compound; symmetry; system; lab value; method; remark; calculated band gap [eV]
tetragonal bilayer strontium ruthenate; -; -; -; PBEsol; -; 0.0
SrSnO2; P4mm; -; -; HSEsol; -; 1.7
SnVGe2; P-4m2; on the lattice of SnSiGe2; -; PW91; -; 0.0
Fe2Sn; Cmmm; -; -; revPBE; -; 0.0
InNbC2; P63mc; -1.5% biaxial strain in the (0001) plane; -; HSE06@PBE; -; 1.2
Cu2GaScO4; P-3m1; on the lattice of Cu2GaAlO4; -; revTPSS; -; 1.5
ordered Hf0.25Ti0.75O2; P-42m; -; -; HSE06; -; 4.1
ordered CdS0.5Te0.5; P3m1; at 1.5 GPa; -; PBE; doubtful: the gap is so narrow that the bands may be crossed or inverted; 0.1
RbCl (rubidium chloride); P63/mmc; -; RbCl (NaCl type, Fm-3m): band gap = 8.2 eV; r2SCAN; -; 5.1
ordered Ge0.25Si0.75C; Pm; -; -; PBE; -; 0.0
In4AlAs5; Cm; -; -; r2SCANh; -; 1.0
NbMoS4; -; freestanding sheet, +3% uniaxial strain in its plane, at right angles to a shortest lattice vector; -; PBEsol; -; 0.0
sphalerite-type cadmium selenide; -; -0.75% biaxial strain in the (111) plane; unstrained CdSe (sphalerite, F-43m): band gap = 1.7 eV (300 K, direct); PBE+D3(BJ); -; 0.5
HfTi2VO8; Cmmm; +0.8% biaxial strain in the (010) plane; -; PBE; -; 0.0
Ba2ZrTiO6; P4mm; -3% biaxial strain in the (110) plane; unstrained Ba2ZrTiO6 (alloy, Pm-3m): band gap = 3.3 eV (diffuse reflectance); GW (G₀W₀@PBE); -; 4.1
2H-silicon carbide; -; +1.5% biaxial strain in the (0001) plane; unstrained SiC (2H, P63mc): band gap = 3.3 eV; LAK; -; 3.3
HfZr3O8; P-4m2; -; -; GW (G₀W₀@PBEsol); -; 5.8
Hf2N2O; I4/mmm; at 4.5 GPa; -; HSE06@PBE; -; 3.1
ordered AlP0.5As0.5; P3m1; on the lattice of Ga2PAs; -; PBE0; -; 3.1
L12 MnNi3; Pm-3m; -0.5% biaxial strain in the (111) plane; unstrained MnNi3 (ordered fcc, Pm-3m): band gap = 0 eV (metallic, no gap); r2SCAN; -; 0.0
Ge2Ga2Te5; Cm; -; -; HSE06; -; 0.0
HfZr2S3Se3; P3m1; -1.5% uniaxial strain along [11-20]; -; HSE06; -; 1.1
Cu2ZnSnO4; P-3m1; -1.6% biaxial strain in the (0001) plane; -; PBEsol; -; 0.0
rutile tin dioxide; -; -; band gap = 3.5 eV (rutile); PBE0; -; 3.8